| Crystal | Space group | Case | Method | Remark | Result | measured |
|---|---|---|---|---|---|---|
| LaPt2Sn | R-3m | - | vdW-DF2 | - | ΔH_f -0.93 eV atom⁻¹ | - |
| rhombohedral Pb4HgSe3Te2 | R3m | - | optB88-vdW | doubtful | m_e* 0.21 m_0 | - |
| tetragonal MgHf2In3 | P4/mmm | - | r²SCAN | - | mean atomic volume 21.7 Å³ per atom | - |
| BaCuAgVS4 | C2 | - | LDA | - | electronic density of states near the Fermi level (within about 0.4 eV) 0.363 states/eV per atom; degree of spin polarisation around E_F 75.29 %; largest single-site spin moment (m_max) 0.933 Bohr magnetons | - |
| Ti2V2W3 | R-3m | - | SevenNet-0 (machine-learned potential) | - | Hill-averaged shear modulus G_H 38.70 GPa; Young's modulus (Voigt–Reuss–Hill average) 109.4 GPa; C11 261.8 GPa; C12 185.5 GPa; C13 182.0 GPa; C33 267.5 GPa | - |
| CuPb2As3 | Cc | +3% biaxial strain in the (010) plane | r2SCAN+SOC | - | electronic density of states near the Fermi level (within about 0.4 eV) 0.252 states/eV per atom | - |
| trigonal lithium aluminum ditelluride | P-3m1 | - | GGA-PBEsol | - | lowest optical-branch frequency at the BZ center (negative for an imaginary mode) 93.98 cm⁻¹; average high-frequency dielectric constant 10.86; Tr(κ_L)/3 at 300 K 2.239 W m⁻¹ K⁻¹; lattice thermal conductivity perpendicular to the c axis at 300 K 2.789 W m⁻¹ K⁻¹; lattice contribution to the c-axis thermal conductivity at 300 K 1.140 W m⁻¹ K⁻¹; average κ_L at 300 K (isotopically pure) 2.272 W m⁻¹ K⁻¹ | - |
| orthorhombic Al3PAs2 | Pmm2 | - | N12 | - | m_e* 0.31 m_0 | - |
| α-BaZrP2O8 | - | - | CHGNet 0.3.0+D3(BJ) (machine-learned potential) | - | mean atomic volume 15.2 Å³ per atom | - |
| rhombohedral ordered Hg0.25Zn0.75S0.75Te0.25 | R3m | uniaxially strained by +1.6% along [1-100], zero transverse strain | Stillinger-Weber (force field) | without LO-TO splitting | highest phonon wavenumber at q = 0 (without LO–TO splitting) 444 cm⁻¹ | - |
| tetragonal Ta4WRu3 | I4/mmm | - | GGA-PBEsol | - | electronic density of states near the Fermi level (within about 0.2 eV) 0.822 states/eV per atom; Hill-averaged shear modulus G_H 93.98 GPa; Young's modulus (Voigt–Reuss–Hill average) 252.8 GPa; C11 405.2 GPa; C12 197.8 GPa; C13 208.2 GPa | - |
| trigonal H2Mg2O3 | P-3m1 | - | BEEF-vdW | - | mean atomic volume 9.3 Å³ per atom | - |
| ZrSiC2 | Cm | - | PET-OMAD-S (machine-learned potential) | - | lowest optical-branch frequency at the BZ center (negative for an imaginary mode) 109.8 cm⁻¹ | - |
| tetragonal ordered TaSi1.5Ge0.5C2 | I-4m2 | -3% isotropic strain within the (110) plane | PET-OMat-S (machine-learned potential) | - | strain energy 12.70 meV per atom; average of the two in-plane principal stresses (tension taken as positive) -5.110 GPa | - |
| rhombohedral Na3WO3F3 | R3 | - | DD-PBE0 | - | calculated electronic band gap 8.57 eV | - |
| trigonal ordered In0.5Ga0.5As0.25P0.75 | P3m1 | lattice parameters set to In2Al2AsP3 values | HSE | - | calculated electronic band gap 0.85 eV | - |
| rhombohedral Li4RaSb2 | R-3m | - | LDA+SOC | doubtful: it includes the strain energy of another functional's geometry | ΔH_f -0.78 eV atom⁻¹ | - |
| rhombohedral Hf2WSn3 | R-3m | - | LDA | - | mean atomic volume 20.1 Å³ per atom | - |
| MgCdZn5Te7 | R3m | - | DD-PBE0 | - | calculated direct band gap 1.749 eV | - |
| SnGe | P-6m2 | - | SCAN | - | calculated electronic band gap 0.00 eV | - |
| orthorhombic Rb2PtSe2 | Immm | +1.2% isotropic strain within the (100) plane | r²SCAN | - | lowest optical-branch frequency at the BZ center (negative for an imaginary mode) 51.44 cm⁻¹; average high-frequency dielectric constant 5.292; mean long-wavelength refractive index 2.300 | - |
| MgPbSeS | I41md | - | GGA-PBEsol | - | calculated electronic band gap 1.02 eV | - |
| tetragonal Ru2Ni3Ag | P4/mmm | - | LDA | - | mean atomic volume 12.1 Å³ per atom | - |
| D019 Fe3Sn | - | - | MACE-MPA-0 (machine-learned potential) | - | mean atomic volume 14.2 Å³ per atom | volume = 13.98 Å³/atom (diffraction) |
| Mg4SiGeO8 | F-43m | - | GGA-PBEsol | - | m_e* 0.36 m_0 | - |
| tetragonal ZnPbP2 | I-42d | +2% isotropic strain within the (001) plane | LDA | without LO-TO splitting | highest phonon wavenumber at q = 0 (without LO–TO splitting) 339 cm⁻¹ | - |
| tetragonal LiSrP | P4/nmm | - | DD-r2SCANH | - | calculated electronic band gap 1.71 eV | - |
| rutile MgF2 | P42/mnm | +4.5% shear strain between [001] and [110] | optB88-vdW | - | strain energy 3.724 meV per atom; shear stress σ_s 2.389 GPa | - |
| trigonal Sc2HfIr2 | P-3m1 | - | PET-MAD-S 1.6 (machine-learned potential) | - | bulk modulus B_0 128 GPa | - |
| rhombohedral MgLu2RhO6 | R-3 | - | r²SCAN | - | electronic density of states near the Fermi level (within about 0.2 eV) 0.441 states/eV per atom; degree of spin polarisation around E_F -91.31 %; largest single-site spin moment (m_max) 0.538 Bohr magnetons | - |
| orthorhombic strontium dioxide | Cmcm | - | PBE0-1/3 | - | mean atomic volume 17.2 Å³ per atom | SrO2 (I4/mmm): volume = 13.76 Å³/atom (diffraction) |
| orthorhombic tantalum disilicide | Cmcm | - | GGA-PBEsol | without LO-TO splitting | highest phonon wavenumber at q = 0 (without LO–TO splitting) 440 cm⁻¹ | - |